gallium sulfide GaS, ultrathin sheet
functional: GGA-PBE
electron affinity: 3.93 eV

Si2CGe (space group Cm), -2% biaxial strain in the (001) plane
functional: GGA-PBEsol
lattice constant a: 12.67 Å
lattice constant b: 3.373 Å
lattice constant c: 8.589 Å
density: 3.982 g/cm³
mean distance to the nearest neighbour: 2.021 Å
shortest distance from Ge to its first shell of neighbours: 2.268 Å

ordered Ge0.75Sn0.25 (space group P-4m2), -2% (100) biaxial strain
functional: GGA-PBEsol
density of states within about 0.2 eV of the Fermi level: 0.067 states/eV per atom

sodium indium tungsten oxide NaInW2O8 (space group P2/c), P2/c configuration, 0% heteroatomic pairs
functional: DFT-LDA
volume: 12.0 Å³ per atom
measured: NaInW2O8 (P2/c): volume = 12.27 Å³/atom (diffraction)

In2SiGeO7 (space group Cm)
functional: r²SCAN
mean electron effective mass: 0.32 electron masses

ordered AgCl0.5Br0.5 (space group R-3m)
functional: PBE0@PBE
calculated band gap: 2.84 eV

GaB7N8 (space group Imm2), P = 0.5 GPa
functional: r²SCAN+D4
hole mass (harmonic mean over directions): 0.782 m_e

La2Ag4ZnGa intermetallic (space group R-3m)
functional: r²SCAN
density of states within about 0.2 eV of the Fermi level: 0.491 states/eV per atom

cadmium tin oxide CdSnO2 (space group P4mm), P = 1 GPa
functional: r²SCAN+D3(BJ)
lowest optical phonon at the zone centre (negative if imaginary): 115.2 cm⁻¹

GeScInTe4 (space group I-4m2)
functional: PET-MAD-S 1.6 (machine-learned potential)
remark: without LO-TO splitting
highest zone-center phonon frequency: 220 cm⁻¹

Cd2ZnS3 (space group I-4m2), +2% uniaxial strain along [100]
functional: r²SCAN
lattice constant c: 17.10 Å
density: 4.553 g/cm³
mean distance to the nearest neighbour: 2.453 Å
shortest distance from Cd to its first shell of neighbours: 2.536 Å
longest distance from Cd to its first shell of neighbours: 2.541 Å
mean transverse strain: -0.677 %

copper zirconium antimonide Cu2ZrSb2 (space group P-3m1)
functional: PET-OMAD-S (machine-learned potential)
lowest optical phonon at the zone centre (negative if imaginary): -77.16 cm⁻¹

strontium cobalt chromium oxide Sr2CoCr2O6 (space group I4/mmm)
functional: PBE+U
net magnetic moment: 0.87 μB per atom

RbFeMo2O8 (space group P-3m1), +3% uniaxial strain along [1-100], other dimensions held
functional: DFT-LDA
net magnetic moment: 0.08 μB per atom

HfGeO4 (space group I-4m2)
functional: PET-OMat-S (machine-learned potential)
shear modulus (Hill average): 57.78 GPa
Young's modulus (Hill average): 156.1 GPa
elastic constant C11: 299.9 GPa
elastic constant C12: 101.8 GPa
elastic constant C13: 131.8 GPa
elastic constant C33: 236.9 GPa

indium gallium aluminum oxide InGaAl2O6 (space group R3)
functional: MACE-MPA-0 (machine-learned potential)
volume: 10.0 Å³ per atom

gallium aluminum nitride Ga2AlN3 (space group P3m1)
functional: MACE-MPA-0 (machine-learned potential)
bulk modulus: 162 GPa

tin silicide SnSi11 (space group P3m1)
functional: r²SCAN
volume: 21.2 Å³ per atom

α-LiGaO2
functional: PBE0@PBE
calculated band gap: 6.47 eV
measured: LiGaO2 (Pna21): optical gap = 5.6 eV (at an unstated temperature, on a sample made by ion exchange)

SnGeTe4 (space group P-3m1)
functional: DFT-LDA
volume: 28.3 Å³ per atom

Co4Pd3Ni intermetallic (space group Amm2)
functional: PET-OMat-S (machine-learned potential)
formation energy: 0.06 eV per atom

YSi2TaO8 (space group I-4m2)
functional: r²SCAN
remark: doubtful: it includes the strain energy of another functional's geometry
formation energy: -3.25 eV per atom

indium gallium aluminum arsenide In3Ga2Al2As7 (space group R3m), +1% (0001) biaxial strain
functional: GGA-PBEsol
strain normal to the (0001) plane: -0.536 %

ordered Ga0.25Al0.75N (space group P-43m)
functional: r²SCANh
calculated band gap: 4.63 eV
measured: Ga0.25Al0.75N (alloy, wurtzite, P63mc): band gap = 5.25 eV (film, 300 K, deep-UV photoluminescence)